First-principles data

compound  space group  case  functional  remark  result  measured
ordered Ru₃Al₂.₅Ga₁.₅  #6  in the unit cell of Co₆Al₅Ga₃  r2SCAN  -  DOS near EF (about ±0.4 eV) 0.388 states/eV per atom  -
KLiMnCl6  P312  -  PBEsol  doubtful  harmonic mean of the directional hole effective masses 3.595 m0  -
Co₃CuAl₂  #156  P = 4.5 GPa  LDA  -  DOS near EF (about ±0.2 eV) 0.975 states/eV per atom; electron spin polarization in an energy window around EF -16.49 %; largest atomic spin magnetic moment 0.992 Bohr magnetons  -
Zr₂IrRu₃  #166  -  r2SCAN  -  volumetric mass density 11.37 g/cc; average nearest-neighbor distance 2.729 Å; lattice constant a 5.140 Å; lattice parameter c 12.99 Å; average nearest-neighbor distance at the 6-coordinate Ru site 2.588 Å  -
Cs₂InBiBr₆  #225  under biaxial strain of +1% in the (001) plane  B3LYP  -  calculated direct band gap 1.930 eV  -
ordered Cd₀.₅Zn₀.₅Te  #160  -  PBEsol  -  calculated Eg 0.74 eV  -
Ba₂ZnSn  #44  -  PBEsol  -  mean carrier speed at the Fermi energy 3.024 10⁵ m/s  -
InHgGaF6  P312  -  SOGGA11-X  -  calculated direct band gap 4.009 eV; median photon energy hν for optical transitions 8.937 eV  -
RbScTe₂  #166  -  LDA  -  single-crystal elastic constant C13 26.71 GPa; single-crystal elastic constant C33 71.00 GPa; single-crystal elastic constant C44 28.55 GPa; Poisson's ratio (Voigt–Reuss–Hill average) 0.259; polycrystalline longitudinal sound velocity 3.717 km s⁻¹; polycrystalline shear wave velocity 2.121 km s⁻¹  -
C₁₁H₁₇NO₃  #1  -  HSE06+D3(BJ)  -  calculated Eg 5.69 eV  -
SrLaO₄  #12  C2/m ordered phase, 54% dissimilar pairs  r2SCAN  -  DOS near EF (about ±0.4 eV) 0.902 states/eV per atom; energy relative to the ordered Cm structure -11.62 meV/atom  -
LiCdCl₃  #12  -  r²SCAN+D3(BJ)  -  average distance from the Cl site to its first coordination shell 2.497 Å  -
Bi₂Te₃  #43  under biaxial strain of +1% in the (100) plane  PBEsol  -  atomic volume 34.6 Å3/atom  unstrained Bi2Te3 (R-3m): volume = 33.95 Å³/atom (diffraction)
double perovskite Cs₂AgAuCl₆  #139  uniaxial strain ∥ [001]: +0.8%  B3LYP  -  calculated Eg 1.51 eV  -
HfOSe  #129  under biaxial strain of -2.25% in the (110) plane  r2SCAN  -  atomic volume 14.2 Å3/atom  -
SnGe4Se5  Immm  -  r2SCAN  -  ΔHf -0.18 eV/atom  -
MgLu₂B₆  #191  P6/mmm ordered phase, 33% dissimilar pairs  MACE-MPA-0 (machine-learned potential)  -  ΔHf -0.51 eV/atom  -
Sr₃MgFe₂O₉  #164  under biaxial strain of -3% in the (0001) plane  PBEsol+DMFT  -  highest long-lived on-site d-electron moment in the paramagnetic (PM) phase 2.825 Bohr magnetons; maximum instantaneous local moment of a d shell 3.096 Bohr magnetons  -
YbFe₂Ge₂  #139  opposite spins on successive (001) layers  HSE06  -  calculated Eg 0.00 eV  YbFe2Ge2 (I4/mmm): band gap = 0 eV (a metal, no gap)
Ca2CoO3  Immm  -  PBEsol  -  magnetic moment per atom 0.18 Bohr magnetons per atom  -
K₂CaPbI₆  #225  -  PBEsol+D3(BJ)  -  electron effective mass m* 0.32 m0  -
Cu2SnTe3  Cmc21  -  HSE06  doubtful  calculated direct band gap 0.481 eV  -
HfSnS₄  #115  -  TPSS  -  calculated direct band gap 1.254 eV  -
B₆NP₅  #25  under biaxial strain of +1.5% in the (001) plane  PBEsol  -  calculated direct band gap 0.700 eV  -